Calculated properties

formula  space group  case  lab value  method  remark  atomic volume [Å³/atom]
Sb2Se2Te  R-3m  [11-20] axis strained uniaxially by +2%  unstrained Sb2Se2Te (R3m): volume = 28.79 Å³/atom (diffraction)  LDA  -  27
La2CoPt3Ge4  P-4m2  antiferromagnetic order between adjacent (110) planes  -  PBEsol  -  19
LiAu2  Fd-3m  -  -  OFR2  -  19
Cd3S2Se  C2/c  -  -  PBEsol  -  21
Pd2NiSn  P4/mmm  -  -  HSE06  -  15
Sn2WMoS8  P3m1  -  -  MACE-MPA-0+D3(BJ) (machine-learned potential)  -  19
Fe6BSi2  P-62m  (0001) in-plane biaxial strain of -1.5%  -  PET-OMat-S (machine-learned potential)  -  11
vanadium mononitride  I4_1md  -  VN (Fm-3m): volume = 8.82 Å³/atom (293 K, diffraction)  PBEsol  -  8
Hf4CrN4  I4/m  -  -  PBEsol  -  12
TiCo4Pt  F-43m  -  -  rev-vdW-DF2  -  12
Cr4CoRh  F-43m  -  -  HSE06  -  12
ZnPtSn  F-43m  -  -  SCAN+rVV10  -  19
molybdenum diphosphide  Cmc2_1  external pressure of 12 GPa  -  HSE06  -  14
AuSnSb  P213  +2% biaxial strain in the (001) plane  -  PBEsol  -  25
O1-nickel dioxide  P-3m1  [1-100] axis strained uniaxially by -0.8%  -  LDA  doubtful: it relaxed to a cell whose proportions differ from the given one's by over 8%  9
Ti4Pt5Pd  P4/mmm  -  -  PBEsol  -  15
TiWAl6  C2/m  -1% uniaxial strain along [100]  -  PBEsol  -  15
Zr5Ta  P-62m  -  -  SevenNet-0 (machine-learned potential)  -  22
KLiNb2S6  R3  (10-10) in-plane biaxial strain of +2%  -  r²SCAN  -  27
ordered Cd0.25Mg0.75O  R-3m  -  -  PBEsol  -  10
ZrNi2SiGe  I4mm  -  -  PET-OMat-S (machine-learned potential)  -  14
Ti4MoGeSi2  Cmcm  -  -  PBEsol  -  15
CB4Cl6O  R3m  -  volume = 22.69 Å³/atom (292 K, diffraction)  PET-MAD-S 1.6+D3(BJ) (machine-learned potential)  -  21
C20H8Se2  P2_1/c  -  -  rVV10  -  11
PtN2  Pa-3  -0.8% biaxial strain in the (001) plane  -  PBEsol  -  9
Cd2ZnS2Se  P3m1  external pressure of 6 GPa  -  r²SCAN  -  23
Ti2ZrMoSe8  P2/m  -  -  r2SCAN+rVV10  doubtful  23
Zn2Hg2STe3  P3m1  -  -  HSE06  -  30
rutile vanadium dioxide  P4_2/mnm  -  volume = 9.77 Å³/atom (diffraction)  PET-OMat-S (machine-learned potential)  doubtful: it relaxed to a cell whose proportions differ from the given one's by over 8%  10
KErO2  R-3m  -  volume = 15.78 Å³/atom (diffraction)  PET-OMat-S (machine-learned potential)  -  16
HfTiZn4Al6  I-42m  -  -  PBEsol  -  17
Pb4S3  R-3m  -  -  PBEsol  -  26